* scheelite-type BaMoO4, W incorporated on the Mo sublattice (WMo), 1 out of 4: HSE06 hybrid DFT theoretical widest gap in the density of states around EF 5.787 eV, theoretical gap between the highest occupied and lowest unoccupied levels 5.787 eV; vs lab value: undoped BaMoO4 (scheelite, I41/a): optical gap 4.5 eV (powder, ball-milled 5 h at 500 rpm, crystallite size 24 nm, UV-Vis absorption)
* orthorhombic LaTiO3 (space group Pnma): DFT (PBEsol) (remark: doubtful) D(E) averaged from about 0.4 eV below to about 0.4 eV above EF 0.478 states/eV per atom
* Ag5Al(010) surface (space group Cmmm, No. 65), 6.0 Å slab: DFT-LDA surface energy σ 1.33 J/m^2
* Hf2SnGeO8 (space group Pm), Ta substituting for Sn, 1 in 4: r2SCAN meta-GGA ΔE_sub -2.67 eV
* Be3ZnS2Se2 (space group Cmm2, No. 35), As incorporated on the S sublattice (AsS), 1 out of 8: r²SCAN0 theoretical gap between the highest occupied and lowest unoccupied levels 1.829 eV, net spin magnetic moment per cell 1 μ_B, maximum spin magnetic moment on a single atom 0.285 μ_B
* sphalerite-type CdSe, Mg incorporated on the Cd sublattice (MgCd), 1 out of 16: HSE06 hybrid DFT theoretical widest gap in the density of states around EF 1.593 eV, theoretical gap between the highest occupied and lowest unoccupied levels 1.593 eV; vs lab value: undoped CdSe (sphalerite, F-43m): band gap 1.7 eV (300 K, direct)
* Rb2CuAuI2Br4 (space group Fmmm, No. 69): PET-OMat-S (machine-learned potential) cell volume per atom 36.6 Å³ per atom
* Ba4SrIn6 (space group P-6m2, No. 187), neutral In monovacancy (VIn) (10-fold site), 33-atom supercell, elemental reference states: rMS-RPBEl (remark: doubtful: it includes the strain energy of another functional's geometry) E_form 1.17 eV
* Cs2NaWF6 (space group Fm-3m, No. 225), Ba incorporated on the Cs sublattice (BaCs), 1 out of 6: SOGGA (remark: doubtful: the average over energy may be far from the value at the Fermi level itself, and can even change the other way) D(E) averaged from about 0.4 eV below to about 0.4 eV above EF 0.818 states/eV per atom
* AgGeTaO5 (space group C2/c, No. 15), Mg incorporated on the Ag sublattice (MgAg), 1 out of 4: r2SCAN meta-GGA theoretical widest gap in the density of states around EF 2.776 eV, theoretical gap between the highest occupied and lowest unoccupied levels 0.000 eV
* La8P4SeS2 (space group C2/m, No. 12): r²SCAN+D4 D(E) averaged from about 0.4 eV below to about 0.4 eV above EF 0.547 states/eV per atom, alloy formation enthalpy from the C2/m parent compounds La8P4S3 and La8P4Se3 -0.709 meV atom⁻¹
* Ba2F2BrI (space group P4mm, No. 99), Te incorporated on the Br sublattice (TeBr), 1 out of 4: DFT-LDA net spin magnetic moment per cell 1 μ_B
* Pt4AgTe8 (space group I-4m2, No. 119), P incorporated on the Te sublattice (PTe) (4-fold site), 1 out of 16: r2SCAN meta-GGA ΔE_sub 0.15 eV
* La3Al2Sn2(010) surface (space group Immm, No. 71), 4.6 Å slab: r2SCAN meta-GGA D(E) averaged from about 0.2 eV below to about 0.2 eV above EF 0.896 states/eV per atom
* TaTi2Sn2Se10 (space group C2/m, No. 12), two-dimensional crystal, 1-layer-thick film: HSE06+D3(BJ) (remark: doubtful: it includes the strain energy of another functional's geometry) formation energy -0.65 eV per atom
* Be2SnPbSb4 (space group I-4, No. 82): PET-OMAD-S (machine-learned potential) arithmetic mean of the Voigt and Reuss shear moduli 23.56 GPa, Hill Young's modulus EH 60.86 GPa, highest phonon frequency at q = 0 for the cell used in the calculation 497.6 1/cm, alloy formation enthalpy from the I-42d parent compounds BeSnSb2 and BePbSb2 0.667 meV atom⁻¹, Poisson's ratio from the Hill-averaged bulk and shear moduli 0.292, longitudinal acoustic velocity (polycrystalline average) 3.607 km/s
* Ni3PtPd3Al (space group C2/c, No. 15): r2SCAN meta-GGA formation energy -0.26 eV per atom
* YPd5Ga (space group P4/mmm, No. 123), Cd incorporated on the Ga sublattice (CdGa), 1 out of 4: DFT (PBEsol) ΔE_sub 2.10 eV
* Y2Sc2GaN5 (space group R3m, No. 160), C incorporated on the N sublattice (CN) (next to 3 Ga and 3 Y), 1 out of 15: r2SCAN meta-GGA net spin magnetic moment per cell 1 μ_B, maximum spin magnetic moment on a single atom 0.464 μ_B
* Sc4C2F (space group R-3m, No. 166): SevenNet-l3i5 (machine-learned potential) arithmetic mean of the Voigt and Reuss shear moduli 48.14 GPa, Hill Young's modulus EH 124.0 GPa, elastic constant C11 203.1 GPa, elastic constant C12 56.04 GPa, elastic constant C13 50.62 GPa, elastic constant C33 164.1 GPa
* MnSnF6 (space group P-1, No. 2), Mg incorporated on the Mn sublattice (MgMn), 1 out of 4: DFT (PBEsol) net spin magnetic moment per cell 5 μ_B, maximum spin magnetic moment on a single atom 4.292 μ_B
* ordered ZnIn1.5Al0.5O4 (space group R-3m, No. 166), neutral Zn monovacancy (VZn), 28-atom supercell, elemental reference states: HSE06 hybrid DFT E_form 6.73 eV
* YScZn6 (space group P4/mmm, No. 123), neutral Zn monovacancy (VZn) (next to 2 Sc, 4 Y and 8 Zn), 32-atom supercell, elemental reference states: SevenNet-0 (machine-learned potential) E_form 1.28 eV
* SrZn2P2(11-20) surface (space group P-3m1, No. 164), 6.1 Å slab: HSE06 hybrid DFT theoretical energy gap 1.54 eV; vs lab value: bulk SrZn2P2 (P-3m1): band gap 1.7 eV (powder, diffuse reflectance)
* Y4CS3 (space group I4/mmm, No. 139), Se incorporated on the S sublattice (SeS) (site 1 of 2), 1 out of 12: PET-MAD-S 1.6 (machine-learned potential) ΔE_sub 0.67 eV
* Rb2LaBiSe4 (space group P2/m, No. 10), neutral Rb-on-La antisite (RbLa), 32-atom simulation cell: MVS (remark: doubtful: the moment doesn't fit the electron count, so bands are partly filled on this k-mesh) net spin magnetic moment per cell 1.463 μ_B, maximum spin magnetic moment on a single atom 0.064 μ_B
* ZrS2, (001) film, about 13 Å thick: HISS+SOC ionization potential (IP) 6.78 eV
* NbPd9Ag2 (space group P4/mmm), Cd substituting for Ag, 1 in 4: r2SCAN meta-GGA cell length a 3.952 Å, lattice parameter c 11.90 Å, average distance from the dopant site to its 12 nearest neighbors 2.825 Å, relative change in volume per atom 0.445 %
* ordered MoSe1.5Te0.5 (space group R3m, No. 160): M06-2X theoretical widest gap in the density of states around EF 3.153 eV, theoretical gap between the highest occupied and lowest unoccupied levels 3.153 eV; vs lab value: MoSe1.5Te0.5 (alloy, P63/mmc): optical gap 1.42 eV (1 layer, photoluminescence peak)
* LiNbFeSn (space group F-43m), Ru substituting for Fe, 1 in 8: DD-RSH-CAM theoretical widest gap in the density of states around EF 0.569 eV, theoretical gap between the highest occupied and lowest unoccupied levels 0.569 eV
* MgZn6Te7 (space group R3m, No. 160), Al incorporated on the Zn sublattice (AlZn) (site 5 of 6), 1 out of 18: MACE-MPA-0 (machine-learned potential) ΔE_sub 0.49 eV
* Al7P3AsSb3 (space group R3m, No. 160), Si incorporated on the P sublattice (SiP) (site 2 of 3), 1 out of 9: DFT (PBEsol) (remark: doubtful: it relaxed to a cell whose proportions differ from the given one's by over 8%) ΔE_sub 1.65 eV